Calculated properties

When keutschite (AgCu<sub>2</sub>AsS<sub>4</sub>) is calculated with HSE06, the calculated band gap is 1.2 eV. We ran PBEsol on trigonal Ga<sub>4</sub>B<sub>2</sub>PSb<sub>5</sub> (P3m1, no. 156) (remark: without LO-TO splitting) and found that its highest Γ-point phonon frequency is 566 cm-1. We ran HSE06 on Mg3YAu4 (P4/mmm) (on the lattice of Mg3YPd4) and found that its calculated band gap is 0.0 eV. When tetragonal ordered Mo<sub>2.5</sub>W<sub>0.5</sub>Co (P-4m2, no. 115) is calculated with PBEsol, the formation energy per atom is 0.1 eV atom⁻¹. We ran PBEsol+DMFT on tetragonal CoAgSn<sub>4</sub> (P4/mmm, no. 123) (lattice parameters set to CoCuSn<sub>4</sub> values) and found that its maximum dynamically screened moment of a d shell in the paramagnetic state is 0.151 Bohr magnetons, its largest instantaneous d-shell moment m<sub>inst</sub> is 1.337 Bohr magnetons and its mass enhancement m*/m is 1.188. When monoclinic Ag<sub>2</sub>HgSiS<sub>3</sub>Te (Cm, no. 8) is calculated with HSE06, the lowest zone-centre optic mode frequency (negative when imaginary) is 20.36 cm-1. When tetragonal ordered ZrCuAgIn<sub>0.5</sub>Al<sub>0.5</sub> (P-4m2, no. 115) is calculated with PBEsol, the average volume per atom is 17 Å³/atom. We ran optB88-vdW on trigonal ordered Rb<sub>0.5</sub>Li<sub>2.5</sub>Bi (P3m1, no. 156) and found that its incompressibility is 18 GPa. We ran PBEsol on orthorhombic TaAu<sub>3</sub> (Pmmn, no. 59) and found that its formation energy per atom is -0.1 eV atom⁻¹. When monoclinic PdNb<sub>2</sub>Te<sub>6</sub> (C2/m, no. 12) is calculated with r2SCAN+SOC, the density of electronic states g(E) within roughly 0.2 eV on either side of the Fermi level is 0.282 states/eV per atom. We ran LDA on tetragonal TaSiP (P4/nmm, no. 129) and found that its density of electronic states g(E) within roughly 0.2 eV on either side of the Fermi level is 0.229 states/eV per atom. When BeAg₂HfTe₃Se (P1) is calculated with r²SCAN, the theoretical density is 6.257 g/cc, the average nearest-neighbor distance ⟨d<sub>NN</sub>⟩ is 2.473 Å, the cell parameter a is 6.178 Å, the cell length b is 6.198 Å, the lattice parameter c is 7.384 Å and the mean distance between the hafnium site and the 4 closest atoms is 2.686 Å. We ran PET-OMAD-S+D3(BJ) (machine-learned potential) on cubic AlN (Fm-3m, no. 225) (biaxially strained by -1% in the (110) plane) and found that its mean κ<sub>lat</sub> (T = 300 K) is 98.58 W/(m K) and its average κ<sub>L</sub> at room temperature (isotopically pure) is 98.71 W/(m K). Experiment gives unstrained AlN (P63mc) a thermal conductivity of 285 W/(m K) (295 K). When orthorhombic TaV<sub>2</sub>Si<sub>6</sub> (C222, no. 21) is calculated with PBEsol, the intrinsic resistivity at 300 K is 42 μΩ·cm. When Al4GeSnO10 (Amm2) is calculated with r²SCAN (remark: doubtful), the directionally averaged hole effective mass (harmonic mean) is 2.965 m₀. We ran PET-OMat-S+D3(BJ) (machine-learned potential) on LiSr2CuO4 (P4/mmm) and found that its isotropic shear modulus μ (Hill approximation) is 59.12 GPa, its Young's modulus E in the Hill approximation is 148.0 GPa, its second-order elastic constant C<sub>11</sub> is 234.4 GPa, its second-order elastic constant C<sub>12</sub> is 49.80 GPa, its second-order elastic constant C<sub>13</sub> is 36.77 GPa and its second-order elastic constant C<sub>33</sub> is 186.8 GPa.